DFT-HSE06 predicts that the (101) surface of Ca2Rh (I4/mcm) (6.9 Å film) has a WF of 3.02 eV.
rVV10 predicts that an atomically thin sheet of trigonal Mn2Ga2Se5 (P-3m1) (N = 2 layers) (remark: not the ground state; doubtful) has a degree of spin polarisation around EF of -0.81 %.
r2SCAN+D3(BJ) predicts that an atomically thin sheet of trigonal InGaSeTe (P3m1) (1L) has a cleavage energy of 0.26 J/m².
DFT-PBEsol predicts that the (110) surface of tetragonal TaPt8 (I4/mmm) (t_film = 11.8 Å) has a near-Fermi-level density of states (DOS, window half-width ≈ 0.2 eV) of 0.985 states/eV per atom.
r2SCAN+D4 predicts that trigonal MgCd2STe2 (P3m1) has an average volume per atom of 30.9 Å^3/atom.
DFT-r2SCAN gives the (110) surface of tetragonal Co2PtNiAl2 (P4mm) (t_film = 3.9 Å) a surface energy of 1.93 J/m².
DFT-PBEsol predicts that the (100) surface of tetragonal UBiTe (P4/nmm) (t_film = 6.5 Å) has a WF of 3.97 eV.
In experiments on CdGeAs2 (I-42d), the band gap is 0.53 eV. DFT-HSE06 predicts that chalcopyrite CdGeAs2 has a theoretical largest energy gap near the Fermi level of 0.455 eV and a theoretical E_LUMO − E_HOMO of 0.455 eV.
DFT-HSE06 predicts that a Cu substitutional on Au in tetragonal WPt6Au (P4/mmm) (on 1 of 4 sublattice sites) has a substitutional energy of -0.58 eV.
DFT-PBEsol predicts that hexagonal CaPtSn (P-62m) has a formation enthalpy of -0.91 eV per atom.
HISS+SOC gives the (010) surface of monoclinic HgGeSe (P2_1/m) (t_film = 9.9 Å) a theoretical lowest direct band-gap energy E_dir of 0.961 eV.
DFT-r2SCAN gives the (101) surface of SrNi2Si2 (I4/mmm) (3.7 Å film) an average nearest-neighbor distance of 2.330 Å, a film thickness t from the outermost nuclear positions of 2.925 Å and a separation of the closest pair of atoms of 2.174 Å.
DFT-HSE06 predicts that a Cu substitutional on Rh (site 2 of 2) in tetragonal HfRh6Sb (P4/mmm) (on 1 of 24 sublattice sites) (remark: doubtful: it includes the strain energy of another functional's geometry) has a substitutional energy of 0.81 eV.
DFT-PBEsol gives tetragonal Rb2PdH2 (I4/mmm) a theoretical lowest direct band-gap energy E_dir of 1.187 eV.
r2SCANh predicts that a neutral As-site vacancy (site 3 of 5) in rhombohedral GaAl6P2As5 (R3m) (42-atom simulation cell) has a theoretical E_LUMO − E_HOMO of 0.000 eV.
PET-OMAD-S (machine-learned potential) predicts that the (110) surface of tetragonal GeTe2 (I-42d) (t_film = 8.3 Å) has a surface energy of 0.24 J/m².
DFT-HSE06 predicts that tetragonal V2MoGe2 (P4/mbm) has a theoretical E_gap of 0.00 eV.
DFT-PBEsol predicts that a neutral Ti-site vacancy (next to 6 N) in tetragonal Ti4NbCN4 (I4/mmm) (50-site supercell, all Δμ = 0 relative to the elemental phases) has an E_f of 3.56 eV.
TASK predicts that a B substitutional on C in monoclinic LiCO2 (P2_1/c) (on 1 of 8 sublattice sites) has a total magnetization of the cell of 0.999 Bohr magnetons and a largest local spin magnetic moment μ_spin of 0.217 Bohr magnetons.
DFT-r2SCAN gives tetragonal In2B2PSb3 (P-4m2) an a of 4.004 Å, a unit-cell parameter c of 11.87 Å, a D_calc of 5.650 g/cm^3, an average nearest-neighbor distance of 2.422 Å and an average distance between Sb and its 2 nearest neighbours of 2.359 Å.
DFT-r2SCAN gives an As substitutional on Te (site 2 of 2) in orthorhombic Cd4STe3 (Pmn2_1) (8.33% As doping) an a of 8.933 Å, a unit-cell parameter b of 7.792 Å, a unit-cell parameter c of 7.364 Å, an average bond length at the dopant site (4 nearest neighbors) of 2.598 Å and an atomic volume change ΔΩ/Ω0 of -1.511 %.
r2SCAN+rVV10 gives a neutral F interstitial defect in trigonal W3SnS7Se (P3m1) (36-atom simulation cell) a near-Fermi-level density of states (DOS, window half-width ≈ 0.4 eV) of 0.118 states/eV per atom.
DFT-PBEsol gives a Cu substitutional on Pt in tetragonal CrIrPt2 (P4/mmm) (on 1 of 16 sublattice sites) a near-Fermi-level density of states (DOS, window half-width ≈ 0.4 eV) of 0.990 states/eV per atom, a degree of spin polarisation around EF of 51.44 %, a total magnetization of the cell of 17.47 Bohr magnetons and a largest local spin magnetic moment μ_spin of 2.414 Bohr magnetons.
When Te (hexagonal, P3121) is measured, the band gap is 0.33 eV. HSE06+D3(BJ) gives monoclinic Te (C2) a theoretical E_gap of 0.41 eV.